First-principles data

Q: What does HSE give for Ba3Mo2O9 (space group R-3c, no. 167)?
A: The calculated minimum direct energy gap is 4.27 eV.

Task: estimate the optB86b-vdW result for HfSiS (space group P4/nmm, no. 129).
Answer: total magnetic moment per atom 0.00 μB/atom

Q: What does r2SCAN+rVV10 give for La2CoGaO6 (space group R-3, no. 148)?
A: The ρ is 7.42 g/cc, the energy relative to the most stable decomposition products is -10 meV per atom and the cohesive energy of the solid is 6.20 eV/atom.

Task: estimate the perturbation theory (r2SCAN) result for GeSi2Te6 (space group C2/c, no. 15).
Answer: high-frequency dielectric constant used as input to AMSET 10.2

Task: estimate the r2SCAN+rVV10 result for CuSi2P3(101) surface (space group Cc, no. 9).
Answer: specific surface energy 1.10 J m-2

Task: estimate the r2SCAN+rVV10 result for simmonsite (Na2LiAlF6).
Answer: ρ 3.16 g/cc, energy relative to the most stable decomposition products -5 meV per atom and cohesive energy of the solid 4.77 eV/atom

Task: estimate the r2SCAN+rVV10 result for Ca2Co4Ge3P (space group P4mm).
Answer: volume 15.3 Å³ per atom

Q: What does r²SCAN give for YRu2O6(10-11) surface (space group P-31m, no. 162)?
A: The specific surface energy is 1.13 J m-2.

Q: What does DD-RSH-CAM with spin-orbit coupling give for MgSnSb2 (space group I-42d)?
A: The calculated difference between the lowest direct and fundamental band gaps (E_dir − Eg) in DD-RSH-CAM is 0.00 eV.

Task: estimate the r²SCAN result for α-Ta5Si3.
Answer: volume 15.8 Å³ per atom
Measurements on it find a volume of 15.76 Å³/atom (diffraction).

Q: What does r²SCAN give for Ca2SiSe4(121) surface (space group Pnma, no. 62)?
A: The specific surface energy is 0.49 J m-2.

Task: estimate the HSE06, on the structure from r2SCAN, of the electrons alone, at long wavelengths result for Sr2ScF7 (space group P2_1/c, no. 14).
Answer: birefringence at the HSE06 level 0.007 and index of refraction calculated with HSE06 1.507

Q: What does r²SCAN give for Gd2Ni2In (space group Cmmm)?
A: The total magnetic moment per atom is 0.00 μB/atom.

Q: What does r²SCAN give for Hf5GaSn3 (space group P6_3/mcm, no. 193)?
A: The G is 78 GPa and the Young's modulus is 194 GPa.

Q: What does r2SCAN+rVV10 give for ZrOTe (space group P4/nmm, no. 129)?
A: The formation energy from the elements is -2.41 eV/atom.

Q: What does DD-r2SCANH with spin-orbit coupling give for MgCdSe2 (space group P-4m2, no. 115)?
A: The bandgap difference (lowest direct − fundamental, DD-r2SCANH) is 0.00 eV.